First-principles data

- Hf2Zr3Se10 (C2/m): DFT-PBE V/N 22.3 Å³/atom
- GeSb2Se4, sheet: SCAN (remark: doubtful) valence band maximum below the vacuum level 4.95 eV
- C₃Hf₈N₃ (C2/m, no. 12): PET-OMAD-S (machine-learned potential) formation enthalpy -1.30 eV per atom
- CaCo₄O₈ (R-3m, no. 166): DFT-PBE (remark: doubtful) density of states within about 0.4 eV of the Fermi energy 0.541 states/eV per atom
- Heusler Co₂SnTi, +2% uniaxial strain along [110]: PET-OMat-S (machine-learned potential) V/N 14.2 Å³/atom; vs experimental value: unstrained Co2SnTi (Fm-3m): volume = 13.91 Å³/atom (diffraction)
- Co₄Si₄TiV₂Zr (Pm, no. 6), -1% biaxial strain in the (001) plane: PET-OMat-S (machine-learned potential) energy relative to the unstrained structure 2.366 meV/atom, average in-plane normal stress (+ tensile, − compressive) -2.960 GPa
- Al₄CoRhRu₂ (P4/mmm, no. 123): DFT-PBE (remark: doubtful) density of states within about 0.2 eV of the Fermi energy 0.458 states/eV per atom
- AlAs₃Ga₂ (Imm2, no. 44): GFN1-xTB (tight binding) V/N 23.2 Å³/atom
- Ge₂Si₂TaV (Cm, no. 8): WC (remark: doubtful: it includes the strain energy of another functional's geometry) formation enthalpy -0.32 eV per atom
- InPbS (R-3m): DFT (r2SCAN) density of states within about 0.2 eV of the Fermi energy 0.555 states/eV per atom
- wurtzite AsIn (P6₃mc, no. 186): RPBE (remark: doubtful) shear modulus (VRH average) 23.66 GPa, VRH Young's modulus 60.31 GPa, C11 78.73 GPa, C12 32.59 GPa, C13 21.74 GPa, C33 91.99 GPa; vs experimental value: AsIn (F-43m): shear modulus = 29.5 GPa (isotropic average of measured elastic constants), Young's modulus = 74 GPa
- MgCuO2 (R-3m): DFT-PBE formation enthalpy -1.41 eV per atom